Computed values

DFT (PBE) predicts that LaCuI [P-3m1] has a V/N of 33.7 A^3/atom.
r2SCANh predicts that Li4CuAlSe4 [P-42m] has a V/N of 19.5 A^3/atom.
r2SCAN meta-GGA gives Sc3CrO6 [R-3] a V/N of 11.3 A^3/atom.
r2SCAN+rVV10 gives Lu2HfN3Br [R-3m] a V/N of 15.4 A^3/atom.
r2SCAN meta-GGA predicts that ThCN [C2/c] has a V/N of 17.0 A^3/atom.
r2SCAN+D4 predicts that LaNb3O6 [Immm] has a V/N of 12.8 A^3/atom.
r2SCAN+rVV10 predicts that TaNbO2F6 [C2] has a V/N of 13.3 A^3/atom.
r2SCAN meta-GGA predicts that OsIr [P-6m2] (spin polarization neglected) has a V/N of 14.1 A^3/atom.
r2SCAN+rVV10 gives Zr2TeBr6 [C2/m] a V/N of 32.2 A^3/atom.
r2SCAN meta-GGA predicts that Rb2K2V2O7 [C2/m] has a V/N of 18.1 A^3/atom.
DFT (PBE) gives Li4CuAlGe2 [I-42d] a V/N of 14.3 A^3/atom.
r2SCAN meta-GGA gives SrGe2S5 [Cm] a V/N of 27.4 A^3/atom.
r2SCAN meta-GGA predicts that rock salt vanadium(III) nitride [Fm-3m] has a V/N of 8.9 A^3/atom. Experiment gives VN (Fm-3m) a volume of 8.82 Å³/atom (293 K, diffraction).
r2SCAN+U gives Cs3Mn5O12 [P1] a V/N of 18.5 A^3/atom.
r2SCAN meta-GGA gives Ca4BiBr5 [C2/m] a V/N of 34.1 A^3/atom.
r2SCAN meta-GGA gives Pa2ZnAs4 [I-42d] a V/N of 22.2 A^3/atom.